compound; symmetry; system; method; remark; computed minimum direct band gap [eV]; expt.
dilithium oxide; Fm-3m; +2% equibiaxial strain in (001); PBE; -; 4.598; -
AlBAs2; P-4m2; +1% uniaxial strain along [100]; HSE06@PBE; -; 1.266; -
indium gallium aluminum nitride InGaAl2N4; I-4; -; GW (G₀W₀@PBE); -; 3.276; -
Cu2O; Pn-3m; at 8 GPa; TPSS; -; 0.650; Cu2O (Pn-3m) at ambient pressure: band gap = 2.2 eV (0 K)
brucite (MgH2O2); -; -; HSE06@PBE; -; 6.504; -
cubic Sr2Si; Fm-3m; -; r2SCAN; -; 0.496; -
GeSi3; P3m1; -1.5% uniaxial deformation along [0001], cell otherwise fixed; GW (G₀W₀@PBE); -; 1.113; -
zinc-blende SiGe; -; -; GW (G₀W₀@PBE); -; 2.471; -
indium aluminum nitride InAlN2; R3m; -; SCAN; -; 1.213; Al0.5In0.5N (alloy, wurtzite, P63mc): optical gap = 2.56 eV (film, sputtered on sapphire, degenerate n-type 10^20-10^21 cm-3, Burstein-Moss shifted)
TiSi3C4; P-4m2; -1% biaxial strain in the (001) plane; HSEsol; -; 2.152; -
caesium auride; Pm-3m; +2.4% equibiaxial strain in (110); GW (G₀W₀@PBE); -; 2.462; -
B1 sodium bromide; -; +1% uniaxial deformation along [001]; GW (G₀W₀@LDA); -; 6.522; unstrained NaBr (Fm-3m): optical gap = 6.7 eV (lowest absorption peak)
CaCdC2O6; R-3; on the lattice of CaMgC2O6; PBE0@PBE; -; 7.808; -
1T-SnSSe; -; +3% equibiaxial strain in (0001); GW (G₀W₀@PBE); -; 0.936; -
copper aluminum selenide; R-3m; -; PBEsol+D3; -; 1.783; CuAlSe2 (I-42d): band gap = 2.6 eV
CuPt-type InAlP2; -; -; PBE+D3(BJ); -; 1.627; In0.5Al0.5P (zincblende random alloy, F-43m): smallest direct gap = 2.6 eV (film, low-temperature optical absorption)
B1 strontium monosulfide; -; +3% equibiaxial strain in (111); HSE06@PBE; -; 3.945; unstrained SrS (NaCl type, Fm-3m): smallest direct gap = 4.83 eV (single crystal, 2 K, direct gap at X point)
aluminium nitride; -; P = 4 GPa; GW (G₀W₀@PBE); -; 5.989; AlN (wurtzite, P63mc) at ambient pressure: band gap = 6.1 eV (single crystal, 1.7 K, optical reflectance plus estimated exciton binding energy)
cesium gold sulfide CsAu3S2; P-3m1; -; PBEsol; -; 1.939; -
antifluorite diberyllium carbide; -; -0.8% uniaxial deformation along [111]; PBE; -; 4.086; -
tetragonal rutile tin(IV) oxide; -; +0.5% uniaxial deformation along [001]; WC; -; 0.809; SnO2 (P42/mnm): band gap = 3.5 eV (n-type electrode)
indium monophosphide; -; +1.5% equibiaxial strain in (111); HSE06@PBE; -; 1.105; unstrained InP (sphalerite, F-43m): band gap = 1.3 eV
half-Heusler TiPdGe; -; -; HSE03; -; 1.883; -
antifluorite Rb2Te; Fm-3m; -; WC; -; 2.220; -
strontium yttrium tantalate; I4/m; -; HSE06@PBE; -; 5.818; Sr2YTaO6 (P21/c): band gap = 4.7 eV (powder, diffuse reflectance)
AlBN2; P-4m2; shear strain of +4.5% between the [001] and [100] directions; LDA; -; 3.007; -
cubic BaCl2; Fm-3m; at 2 GPa; HSE06; -; 6.954; -
CaZn2Sb2; P-3m1; -; r2SCAN; doubtful: the gap is so narrow that the bands may be crossed or inverted; 0.133; band gap = 0.26 eV (polycrystal, thermal gap from the Seebeck maximum)
w-boron nitride; P63mc; P = 9 GPa; non-SCC DFTB (tight binding); -; 9.051; BN (hexagonal (h-BN), P63/mmc): smallest direct gap = 6.4 eV (film, 300 K, photocurrent spectroscopy)
zinc-blende ZnS; F-43m; +3% biaxial strain in the (001) plane; r2SCAN; -; 2.462; unstrained ZnS (zincblende, F-43m): band gap = 3.54 eV (300 K, direct)
Mg2Si; Fm-3m; +1% biaxial strain in the (110) plane, other dimensions held; HSE06; -; 2.409; unstrained Mg2Si (Fm-3m): smallest direct gap = 2.17 eV (roughly, at 77 K, by reflectivity)
KYSe2; R-3m; on the lattice of KYS2; r2SCAN; -; 2.899; -